1. InTe, 2D form, biaxial strain ε_∥ = -1%: DFT (PBE) lowest optical phonon at the zone centre (negative if imaginary) 31.23 cm⁻¹
2. tetragonal Mn2CoPd (P4/mmm), uniaxial strain ε = -1% along [001]: DFT (PBEsol) volume 13 Å³/atom
3. GaAl2BP4 (Pm), -2% biaxial strain in the (001) plane: HSE06@PBE calculated band gap 1.6 eV
4. tetragonal SrBiS2F (P4/nmm): PBE+D3 volume 23 Å³/atom; vs expt.: volume 22.98 Å³/atom (300 K, diffraction)
5. monoclinic PtNi3Si4 (Pm), in the PtNi3Ge4 lattice: DFT (PBE) density of states within about 0.2 eV of the Fermi level 0.345 states/eV per atom
6. hexagonal Ni2Ge (P6_3/mmc), under an applied pressure of 15 GPa: DFT-LDA density of states within about 0.2 eV of the Fermi level 0.582 states/eV per atom
7. Al5P4As (I-4), -1% biaxial strain in the (001) plane: DFT (r2SCAN) volume 21 Å³/atom
8. rhombohedral TaWCN (R3m), uniaxial strain ε = -1.5% along [0001]: DFT (PBE) calculated band gap 0.0 eV
9. monoclinic Y6InAlN8 (C2/m): DFT (r2SCAN) volume 14 Å³/atom
10. HfCo6Ge6 (P6/mmm), -2% uniaxial strain along [11-20]: DFT (PBEsol) mean transverse strain 0.461 %
11. Sc2AlN3 (I4/mmm), -1.2% biaxial strain in the (110) plane: rev-vdW-DF2 calculated band gap 0.2 eV
12. cubic Sn3SiC4 (P-43m), biaxial ε_∥ = -2.4%, (001) plane: DFT (PBE) lowest optical phonon at the zone centre (negative if imaginary) 137.6 cm⁻¹, mean electronic relative permittivity 9.274, long-wavelength refractive index (mean over directions) 3.045